{"formula": "ZnZr₂O", "sg": "Cmcm, no. 63", "xc": "GGA-PBEsol", "volume per atom [Å^3/atom]": 15}
{"formula": "Co2Ni", "sg": "C2/m", "xc": "SevenNet-0 (machine-learned potential)", "formation energy per atom [eV atom⁻¹]": 0.0}
{"formula": "Sn2Ge3Se5", "sg": "Immm", "xc": "PET-MAD-S 1.6 (machine-learned potential)", "volume per atom [Å^3/atom]": 24}
{"formula": "Al₂Sr₃O₆", "sg": "I4/mmm, no. 139", "case": "+1.2% (100) biaxial strain", "xc": "PBEsol+D3(BJ)", "directionally averaged hole effective mass (harmonic mean) [mₑ]": 1.058}
{"formula": "Mn₂WGe", "sg": "P4/mmm, no. 123", "case": "+2.25% (001) biaxial strain", "xc": "SevenNet-0 (machine-learned potential)", "remark": "doubtful: it relaxed to a cell whose proportions differ from the given one's by over 8%", "volume per atom [Å^3/atom]": 14}
{"formula": "Ga₆Ni₂Co₃Rh", "sg": "I4/mmm, no. 139", "xc": "MACE-MPA-0 (machine-learned potential)", "elastic stiffness constant C44 [GPa]": 80.26, "Poisson's ratio (Voigt–Reuss–Hill average)": 0.365, "longitudinal sound velocity vl (polycrystalline) [km/s]": 5.069, "vt (polycrystal) [km/s]": 2.339, "Debye characteristic temperature from elastic data [K]": 337.7}
{"formula": "anti-CdCl2-type Cs2O", "sg": "R-3m", "expt.": "volume = 33.10 Å³/atom (diffraction)", "xc": "GGA-PBEsol", "volume per atom [Å^3/atom]": 34}
{"formula": "AgBC₄P₄", "sg": "P4̄3m, no. 215", "xc": "DFT-LDA", "remark": "doubtful: it includes the strain energy of another functional's geometry", "formation energy per atom [eV atom⁻¹]": 1.2}